First-principles data

1. Zr2PdPt3Si4 (C222): GAM (remark: doubtful: it includes the strain energy of another functional's geometry) ZrPt2Si2–ZrPd2Si2 mixing energy (I4/mmm endmembers as reference) -15.33 meV/atom
2. Mg2Cd2STe3 (C2), Se substituting for Te (site 2 of 2), 1 in 12: HSE06 calculated largest energy gap near the Fermi level 2.236 eV, calculated HOMO-LUMO energy gap ΔE_HL 2.236 eV
3. hexagonal BaNiO3 (barium nickelate) (P6_3mc), Ta_Ni, on 1 of 6 sublattice sites: r2SCAN net spin magnetisation per cell 1 μ_B, largest atomic spin magnetic moment 0.833 μ_B
4. orthorhombic NiCo (Pnma): HSE06 average DOS within approximately ±0.2 eV of the Fermi level 0.461 states/eV per atom, spin polarization P close to the Fermi level -53.33 %, largest atomic spin magnetic moment 2.144 μ_B [experimental value: NiCo (alloy, Fm-3m): ordered moment 1.8 μB (for Co, neutron diffuse scattering)]
5. orthorhombic CuGe3As4 (1 1 0) surface (Pmn2_1), 10.4 Å slab: PET-OMat-S (machine-learned potential) E_surf 0.43 J/m^2
6. monoclinic Sn3AuSb (0 0 1) surface (P2_1/c), 17.8 Å slab: PBEsol vacuum work function 4.17 eV
7. orthorhombic Pb3Mg2Se3Te2 (Imm2): r2SCAN optical transition energy (median) 3.059 eV
8. orthorhombic Hg4CdSSe4 (1 0 0) surface (Imm2), 8.6 Å slab: PBEsol EA 4.74 eV